Q: What does AM05 give for SnNb2O6 (C2/c)?
A: The lattice constant a is 17.175 Å, the lattice constant b is 4.877 Å, the lattice constant c is 5.592 Å and the cell angle β is 91.84 degrees.
As measured, SnNb2O6 (C2/c) has a = 17.12 Å (film, 20 nm, X-ray diffraction, on the paper's own axes).

Q: What does LDA give for monoclinic As2K3S8Sm (No. 15)?
A: The lattice constant a is 10.122 Å, the lattice constant b is 18.259 Å, the lattice constant c is 8.563 Å and the cell angle β is 116.41 degrees.

Q: What does OFR2 give for monoclinic AuITe (No. 14)?
A: The lattice constant a is 7.337 Å, the lattice constant b is 7.723 Å, the lattice constant c is 7.282 Å and the cell angle β is 105.60 degrees.
When AuITe (P21/c) is measured, a = 7.313, b = 7.624, c = 7.255 Å (crystal structure determination, on the paper's own axes).

Q: What does PBE+U give for α′-NaO5V2?
A: The lattice constant a is 3.610 Å, the lattice constant b is 11.400 Å and the lattice constant c is 5.099 Å.
Experimentally, it has a = 3.611 Å (X-ray diffraction, on the paper's own axes).

Q: What does PBE+D3 give for monoclinic TaCl5 (tantalum chloride) (No. 12)?
A: The lattice constant a is 18.494 Å, the lattice constant b is 17.908 Å, the lattice constant c is 5.876 Å and the cell angle β is 90.57 degrees.

Task: estimate the LDA result for rock-salt HfC (Fm-3m).
Answer: lattice constant a 4.573 Å
Measurements on HfC (Fm-3m) find a = 4.64 Å.

Task: estimate the LAK result for α-B6O.
Answer: lattice constant a 5.392 Å and lattice constant c 12.332 Å
In the lab, B6O (R-3m) shows a = 5.386, c = 12.319 Å (diffraction).

Q: What does r2SCANh give for monoclinic ZrS3 (zirconium sulfide) (No. 11)?
A: The lattice constant a is 5.183 Å, the lattice constant b is 3.644 Å, the lattice constant c is 9.247 Å and the cell angle β is 97.52 degrees.
In experiments on ZrS3 (P21/m), a = 5.12, b = 3.62, c = 8.98 Å (powder X-ray diffraction, on the paper's own axes).

Task: estimate the vdW-DF-cx result for Tl3TaS4 (I-43m).
Answer: lattice constant a 7.613 Å
When it is measured, a = 7.67 Å (diffraction).

Task: estimate the PBEsol result for rhombohedral Bi (No. 166).
Answer: lattice constant a 4.525 Å and lattice constant c 11.645 Å
In the lab, it shows a = 4.54, c = 11.84 Å (A7 (arsenic type), R-3m).

Q: What does r2SCANh give for tetragonal BMn2?
A: The lattice constant a is 5.155 Å and the lattice constant c is 4.296 Å.
In experiments on it, a = 5.148, c = 4.208 Å (CuAl2 type, X-ray diffraction).

Q: What does r2SCAN0 give for La2Ti2O7 (P21)?
A: The lattice constant a is 7.746 Å, the lattice constant b is 5.533 Å, the lattice constant c is 13.007 Å and the cell angle β is 98.58 degrees.
When La2Ti2O7 (P21) is measured, a = 7.809, b = 5.546, c = 13.014 Å (powder diffraction, on the paper's own axes).